First-principles data

compound; space group; case; method; calculated band gap [eV]; measured
Sc3In2Al2N7; R-3m, rhombohedral; +2% biaxial strain in the (0001) plane; HSE06; 1.78; -
Nb2Ta; C2/m, monoclinic; +1.5% uniaxial strain along [100]; r²SCAN+SOC; 0.00; -
CaPt3ZnAl; P2/m, monoclinic; -; r2SCAN; 0.00; -
La2AgP2O; C2/m; -; HSE06; 0.57; -
Cd5SSe4; I4/mmm; -; HSEsol; 0.30; -
M-YTaO4; C2/c; at 4.5 GPa; HSE06; 5.74; YTaO4 (C2/c) at ambient pressure: band gap 5.0 eV (transmittance)
AlBNP; Pmc21, orthorhombic; +3% biaxial strain in the (100) plane, other dimensions held; GW (G0W0 from r²SCAN); 1.79; -
open-framework Si (Si24); -; -1% biaxial strain in the (010) plane; SCAN+rVV10; 0.69; unstrained Si (open-framework Si24, Cmcm): band gap 1.3 eV (quasidirect)
AgInTe2; P-4m2; -; HSE06; 0.66; AgInTe2 (chalcopyrite, I-42d): band gap 0.95 eV (thermal gap at 0 K)
TaRuPtPd; Pmmm, orthorhombic; -; HSE06; 0.00; -
Ru3Zn2Si; Cmmm, orthorhombic; on the lattice of Ru3Al2Si; HSE06; 0.00; -
CsCl3; R-3m, rhombohedral; -; DD-r²SCANH; 6.53; -
AgCuTlInTe4; I-4, tetragonal; -; B3LYP; 0.30; -
AlBN2; Pmc21, orthorhombic; at 6 GPa; TASK; 5.55; -
Al2PN; P4/mmm; -; r²SCAN+rVV10; 0.00; -
LiSi2P3; Imm2, orthorhombic; +1.5% shear strain between [001] and [100]; SOGGA11-X; 2.62; -
Rb3AgI4; Cmmm, orthorhombic; -; SCAN; 2.94; -
YInSc2Ga2N6; Cm, monoclinic; on the lattice of YInSc2Al2N6; PBEsol; 1.30; -
PbFCl-type CeOBr; -; -; PBEsol+U; 2.76; -
Mg2HgZn3O6; P3m1, trigonal; -; TM; 0.00; -
Li2CdSiSe2STe; Cm, monoclinic; +2.4% biaxial strain in the (001) plane, other dimensions held; DD-r²SCANH; 2.84; -
RbClF2; R-3m, rhombohedral; on the lattice of KClF2; HSE06; 5.32; -
ZnAgGaTe3; Cm, monoclinic; -; HSE06; 0.94; -
ordered Sc0.6Al0.4N; R-3m, rhombohedral; +2% biaxial strain in the (0001) plane; HSE06; 1.56; -